Simulation summary

Sc$_{3}$Se (No. 63)
functional: r2SCAN+rVV10
remark: the magnetic order is undecided
highest magnetic moment on any atom: 0.19 μ_B
magnetization: 0.00 T
Fermi-level spin polarization magnitude: 0.00 %
energy of the lowest non-ferromagnetic order relative to the ferromagnetic state: -1 meV per magnetic atom

FeMn$_{2}$Rh (No. 216)
functional: DFT-r2SCAN
highest magnetic moment on any atom: 3.86 μ_B
magnetization: 0.62 T
Fermi-level spin polarization magnitude: 9 %
energy of the lowest non-ferromagnetic order relative to the ferromagnetic state: -118 meV per magnetic atom

Zn8MnAl15O32 (C2/m)
functional: r2SCANh
remark: the magnetic order is undecided
highest magnetic moment on any atom: 3.34 μ_B
magnetization: 0.09 T

As$_{24}$ReSb$_{7}$Te$_{48}$ (No. 8)
functional: r2SCAN+rVV10
remark: the magnetic order is undecided
highest magnetic moment on any atom: 1.10 μ_B
magnetization: 0.01 T
energy of the lowest non-ferromagnetic order relative to the ferromagnetic state: 0.0 meV per magnetic atom

Nb$_{2}$S$_{4}$Se$_{2}$W (No. 8)
functional: r2SCAN+D4
highest magnetic moment on any atom: 0.09 μ_B
magnetization: 0.03 T
Fermi-level spin polarization magnitude: 23 %

La$_{2}$Te (No. 166)
functional: r2SCAN+rVV10
highest magnetic moment on any atom: 0.20 μ_B
magnetization: 0.00 T
Fermi-level spin polarization magnitude: 0.00 %
energy of the lowest non-ferromagnetic order relative to the ferromagnetic state: -32 meV per magnetic atom

MnPd14Sb (P4/mmm)
functional: DFT-r2SCAN
highest magnetic moment on any atom: 4.23 μ_B
magnetization: 0.00 T
Fermi-level spin polarization magnitude: 0.00 %
energy of the lowest non-ferromagnetic order relative to the ferromagnetic state: -5 meV per magnetic atom

HgNi3O6 (C2/m)
functional: DFT-r2SCAN
remark: the magnetic order is undecided
highest magnetic moment on any atom: 0.85 μ_B
magnetization: 0.00 T
Fermi-level spin polarization magnitude: 100 %
energy of the lowest non-ferromagnetic order relative to the ferromagnetic state: -3 meV per magnetic atom

Ti3Rh2Cd3 (P-62m)
functional: DFT-r2SCAN
remark: the magnetic order is undecided
highest magnetic moment on any atom: 0.22 μ_B
magnetization: 0.00 T
Fermi-level spin polarization magnitude: 0.00 %
energy of the lowest non-ferromagnetic order relative to the ferromagnetic state: -3 meV per magnetic atom

Be$_{8}$RhS$_{16}$Zn$_{7}$ (No. 1)
functional: DFT-r2SCAN
remark: the magnetic order is undecided
highest magnetic moment on any atom: 1.54 μ_B
magnetization: 0.06 T
energy of the lowest non-ferromagnetic order relative to the ferromagnetic state: -4 meV per magnetic atom

Fe$_{2}$ScSe$_{4}$ (No. 2)
functional: DFT-r2SCAN
highest magnetic moment on any atom: 3.50 μ_B
magnetization: 0.00 T
energy of the lowest non-ferromagnetic order relative to the ferromagnetic state: -117 meV per magnetic atom

F$_{9}$NiPd$_{2}$ (No. 150)
functional: DFT-r2SCAN
highest magnetic moment on any atom: 1.74 μ_B
magnetization: 0.08 T
Fermi-level spin polarization magnitude: 100 %
energy of the lowest non-ferromagnetic order relative to the ferromagnetic state: 24 meV per magnetic atom

Fe$_{3}$GaNi$_{4}$ (No. 139)
functional: DFT-r2SCAN
highest magnetic moment on any atom: 3.04 μ_B
magnetization: 1.41 T
Fermi-level spin polarization magnitude: 45 %
energy of the lowest non-ferromagnetic order relative to the ferromagnetic state: 80 meV per magnetic atom

Al$_{2}$MnRh (No. 123)
functional: DFT-r2SCAN
highest magnetic moment on any atom: 2.89 μ_B
magnetization: 0.56 T
Fermi-level spin polarization magnitude: 14 %
energy of the lowest non-ferromagnetic order relative to the ferromagnetic state: 25 meV per magnetic atom

manganese orthotellurate (Mn$_{3}$TeO$_{6}$) (No. 148)
functional: DFT-r2SCAN
highest magnetic moment on any atom: 4.12 μ_B
magnetization: 0.00 T
energy of the lowest non-ferromagnetic order relative to the ferromagnetic state: -29 meV per magnetic atom

Ba4Mn3O10 (Cmce)
functional: r2SCAN+U
highest magnetic moment on any atom: 2.55 μ_B
magnetization: 0.00 T
energy of the lowest non-ferromagnetic order relative to the ferromagnetic state: -20 meV per magnetic atom
measured: ordered moment = 2.23 μB (orthorhombic, zigzag chains of face-sharing trimers, powder, for Mn, neutron diffraction)